{"formula": "tetragonal AlNaSe2", "sg": "I-42d, no. 122", "xc": "evGW@r²SCAN", "calculated smallest direct gap [eV]": 4.794}
{"formula": "trigonal AsBrTe", "sg": "P3m1, no. 156", "xc": "r²SCAN+D3(BJ)", "calculated smallest direct gap [eV]": 1.181}
{"formula": "ZnSnSb2", "sg": "I-42d", "case": "+1.5% uniaxial strain along [100]", "xc": "DFT-HSE06", "calculated smallest direct gap [eV]": 0.432, "energy relative to the unstrained cell [meV/atom]": 1.086, "uniaxial stress, positive in tension [GPa]": 0.747, "observed": "unstrained ZnSnSb2 (chalcopyrite, I-42d): band gap 0.4 eV (298 K)"}
{"formula": "tetragonal Ca2Sb2Sr2Te", "sg": "I4/mmm, no. 139", "xc": "PBEsol0", "calculated smallest direct gap [eV]": 1.516}
{"formula": "rhombohedral Al3N4Y", "sg": "R3m, no. 160", "xc": "DD-r²SCANH", "calculated smallest direct gap [eV]": 4.402}
{"formula": "triclinic C6H14N4O4S2", "sg": "P-1, no. 2", "xc": "PBE0-1/3", "calculated smallest direct gap [eV]": 5.155}
{"formula": "trigonal ordered Cd0.5Hg0.5S0.5Se0.5", "sg": "P3m1, no. 156", "xc": "DFT-HSE06", "calculated smallest direct gap [eV]": 0.780, "hole mass (harmonic mean over directions) [m_e]": 0.209}
{"formula": "Al2TeSe", "sg": "P-6m2", "xc": "r²SCAN+D3(BJ)", "calculated smallest direct gap [eV]": 1.720}
{"formula": "rhombohedral Nb2O8Sr3", "sg": "R-3m, no. 166", "xc": "DD-r²SCANH", "calculated smallest direct gap [eV]": 7.188}
{"formula": "SrLa2HfO6", "sg": "R-3", "xc": "LAK", "calculated smallest direct gap [eV]": 4.832}
{"formula": "stannite-type Cu2GeSe4Zn", "case": "+1% axial strain in the [110] direction", "xc": "DFT-HSE06", "calculated smallest direct gap [eV]": 0.844, "energy relative to the unstrained cell [meV/atom]": 0.557, "uniaxial stress, positive in tension [GPa]": 0.808, "observed": "unstrained Cu2GeSe4Zn (I-4): band gap 1.38 eV (powder, diffuse reflectance)"}
{"formula": "orthorhombic AgAlTe2", "sg": "Pna21, no. 33", "xc": "DFT-HSE06", "calculated smallest direct gap [eV]": 2.192, "hole mass (harmonic mean over directions) [m_e]": 0.371, "observed": "AgAlTe2 (I-42d): band gap 2.3 eV"}
{"formula": "rhombohedral ordered Na0.5Li0.5CaBr3", "sg": "R3, no. 146", "xc": "DFT-r2SCAN", "calculated smallest direct gap [eV]": 5.468}
{"formula": "NaLuSe2", "sg": "R-3m", "xc": "LDA (VWN)", "calculated smallest direct gap [eV]": 2.759}
{"formula": "CO2", "sg": "P6222", "xc": "DFT-r2SCAN", "calculated smallest direct gap [eV]": 7.199}
{"formula": "rhombohedral AsB2P", "sg": "R3m, no. 160", "case": "biaxial ε∥ = +2.4%, (10-10) plane", "xc": "DD-PBE0", "calculated smallest direct gap [eV]": 3.140}